When NbWMo$_2$S$_8$ [P3m1] is calculated with PBE+D3(BJ), the formation enthalpy is -1.0 eV atom⁻¹.

We ran MACE-MPA-0+D3(BJ) (machine-learned potential) on Sn3Ge3N8 [Imm2] and found that its volume per atom is 12 Å^3/atom.

When hexagonal Na$_3$Sb is calculated with DFT (r2SCAN), the volume per atom is 29 Å^3/atom. In experiments on Na3Sb (P63/mmc), the volume is 29.48 Å³/atom (diffraction).

We ran DFT (r2SCAN) on Hf$_2$ZrNbO$_8$ [Pmm2] ((001) plane strained biaxially by +1.6%) (remark: doubtful) and found that its density of states N(E) averaged over approximately E$_F$ ± 0.4 eV is 0.301 states/eV per atom.

We ran DFT (PBE) on MoSi2-type Hf2Cu [I4/mmm] and found that its density of states N(E) averaged over approximately E$_F$ ± 0.2 eV is 0.512 states/eV per atom and its mean Fermi speed is 3.840 10⁵ m/s.

We ran MACE-MPA-0 (machine-learned potential) on NbMoN$_2$ [Pmm2] and found that its bulk modulus is 393 GPa.

When TaNbCN [Pm] (-1.5% uniaxial strain along [100]) is calculated with DFT (r2SCAN), the volume per atom is 14 Å^3/atom.

We ran GFN1-xTB (tight binding) on ordered Ge$_{0.5}$Si$_{2.5}$N$_4$ [Pm] (ε_[010] = -1%, uniaxial) and found that its strain-induced change in total energy is 1.147 meV/atom and its uniaxial stress (+ tensile, − compressive) is -3.186 GPa.

We ran DFT (r2SCAN) on ordered PbZr$_{0.5}$Ti$_{0.5}$O$_3$ [P4/mmm] (at a pressure of 9 GPa) and found that its relative volume variation is -4.487 %.

We ran PW91 on MnCo2 [P-3m1] and found that its minimum optical phonon frequency ω$_{min}$ at the Γ point (imaginary modes negative) is 133.8 cm⁻¹.

When YScGaN$_3$ [I4mm] is calculated with DFT-LDA (remark: doubtful), the hole effective mass m$_h$* harmonically averaged over directions is 0.387 m_0.

When ScInGa$_2$O$_6$ [P3m1] is calculated with DFT (PBEsol) (remark: without LO-TO splitting), the maximum zone-center phonon frequency (no LO-TO splitting) is 709 cm⁻¹.

When InCuO [P$\bar{4}$2m] is calculated with PBE+D3(BJ) (remark: doubtful: it includes the strain energy of another functional's geometry), the formation enthalpy is -0.3 eV atom⁻¹.

When TiTaGe2Si2 [C2] is calculated with DFT (PBEsol), the density of states N(E) averaged over approximately E$_F$ ± 0.2 eV is 0.298 states/eV per atom.

When TiTaWN$_3$ [Pm] is calculated with DFT (r2SCAN), the unit-cell parameter a is 5.746 Å, the lattice parameter b is 2.892 Å, the cell length c is 7.546 Å, the crystal density is 12.32 g/cm3, the mean distance to the closest neighbouring atom is 2.162 Å and the interaxial angle β in the conventional cell is 102.1 deg.

When TiSi2O6 [C222] (+2% biaxial strain in the (001) plane) is calculated with DFT (PBE), the unit-cell parameter a is 5.304 Å, the lattice parameter b is 9.704 Å, the cell length c is 5.725 Å, the crystal density is 2.255 g/cm3, the mean distance to the closest neighbouring atom is 1.663 Å and the minimum first-shell coordination distance d$_{min}$ of Si is 1.641 Å.

We ran PBE+U on Na$_5$MnO$_4$ [Pmn2$_1$] and found that its volume per atom is 14 Å^3/atom.

We ran DFT (PBEsol) on Cd3ZnS2Se2 [Pm] (-1.2% biaxial strain in the (001) plane) and found that its unit-cell parameter a is 7.070 Å, its lattice parameter b is 4.079 Å, its cell length c is 7.238 Å, its crystal density is 5.263 g/cm3, its mean distance to the closest neighbouring atom is 2.445 Å and its minimum first-shell coordination distance d$_{min}$ of S is 2.325 Å.

We ran DFT (PBEsol) on AlNi$_2$Cu$_2$ [R$\bar{3}$m] and found that its density of states N(E) averaged over approximately E$_F$ ± 0.2 eV is 0.642 states/eV per atom.

We ran LDA (VWN) on Co$_2$PtNi$_2$ [R3m] and found that its magnetic moment is 1.0 μ_B/atom.

We ran DFT (PBEsol) on P$_2$O$_3$ [P4$_2$/mcm] and found that its density of states N(E) averaged over approximately E$_F$ ± 0.2 eV is 0.202 states/eV per atom.

When CuCo$_5$Te$_8$ [F$\bar{4}$3m] is calculated with DFT (PBEsol), the formation enthalpy is -0.2 eV atom⁻¹.

We ran B3LYP on LaScO3 [P3m1] (on the lattice of LaYO3) and found that its calculated direct band gap is 5.453 eV. In the lab, unstrained LaScO3 (Pnma) shows a band gap of 6.0 eV (onset of optical conductivity).

We ran DFT-LDA on Sn2OH2 [C2/m] (-1.5% biaxial strain in the (010) plane) and found that its calculated E$_g$ is 0.0 eV.